Computed values

[r2SCAN+rVV10] CoRbGe2O6 (P-31m): magnetic moment per atom = 0.0 μB/atom
[r2SCAN+rVV10] Rb5Te2Br (Imm2): computed band gap Eg = 1.5 eV
[HSE06] Sc2Sr3O5Cl2 (I4mm): magnetic moment per atom = 0.0 μB/atom
[PBE] LaIr2B2 (Fddd): shear modulus μ = 54 GPa, modulus of elasticity = 148 GPa
[r²SCAN] AgMg5 (P-6m2): formation enthalpy = 0.0 eV atom⁻¹
[r²SCAN] Bi7Au2U (P-3m1): magnetic moment per atom = 0.0 μB/atom
[PBE] YOI (P4/nmm): average volume per atom = 27 Å³ per atom
[HSE06] LiFeSe2 (Pna21): magnetic moment per atom = 0.0 μB/atom
[r²SCAN] AlCu3HfLu (P63mc): transport spin polarization (negative if minority spins dominate) = 0.0 %
[r2SCAN+U] SnMnF6 (Fm-3m): highest magnetic moment on any atom = 4.27 Bohr magnetons, net magnetization = 0.00 T, E(lowest non-FM order) − E(FM) = -7 meV per magnetic atom
[r²SCAN] CrNiCsF6 (Imma): highest magnetic moment on any atom = 2.38 Bohr magnetons, net magnetization = 0.00 T, E(lowest non-FM order) − E(FM) = -9 meV per magnetic atom
[r2SCAN+rVV10] K5AuAs2 (P63/mmc): magnetic moment per atom = 0.0 μB/atom
[HSE06] VKTeO6 (P3): computed direct gap Eg^dir = 3.25 eV
[r²SCAN] NiLa2LiO5 (Cmcm) (remark: the magnetic order is undecided): highest magnetic moment on any atom = 0.85 Bohr magnetons, net magnetization = 0.11 T, magnitude of the spin polarization at the Fermi level = 100 %, E(lowest non-FM order) − E(FM) = 2.6 meV per magnetic atom
[HSE06] Cd2NaCsS3 (R3m): average volume per atom = 28 Å³ per atom
[PBE] V5Mo3CrSn (Cm): bulk modulus B0 = 202 GPa
[r²SCAN] Mn2LaGe2 (I4/mmm): volumetric mass density = 6.61 g cm⁻³, electronic DOS g(EF) = 0.36 per eV per atom
[r²SCAN] LuRb3F6 (P21/c): volumetric mass density = 4.44 g cm⁻³, E_compound − E_competing phases = -2 meV atom⁻¹, crystal binding energy relative to isolated atoms = 4.73 eV atom⁻¹
[r²SCAN] Mg2ScO2(BO3) (Pm): magnetic moment per atom = 0.0 μB/atom
[PBEsol+U+V (U and V by linear response)] WMnCl5 (P-6), element: W: largest atomic magnetic moment from PBEsol+U+V = 4.35 Bohr magnetons
[HSE06] stibnite (Sb2S3) (Pnma): computed band gap Eg = 1.9 eV [lab value: band gap = 1.7 eV (orthorhombic stibnite, single crystal, optical absorption)]
[r²SCAN] AlV2O4 (Fd-3m): average volume per atom = 10 Å³ per atom [lab value: volume = 9.82 Å³/atom (diffraction)]
[r2SCAN+rVV10] HfLiRbTe3 (P21/m): magnetic moment per atom = 0.0 μB/atom
[a learned potential, on a structure that the potential relaxed and DFT didn't] GaGe2As3 (R3m): V_MLIP (MLIP-relaxed geometry, not DFT-relaxed) = 22.62 Å³ per atom, ΔEf with both energy and relaxation from an ML potential instead of DFT = -0.120 eV atom⁻¹, machine-learned force field energy above the hull of competing phases (MLFF-optimised geometry, not optimised by DFT) = 69 meV atom⁻¹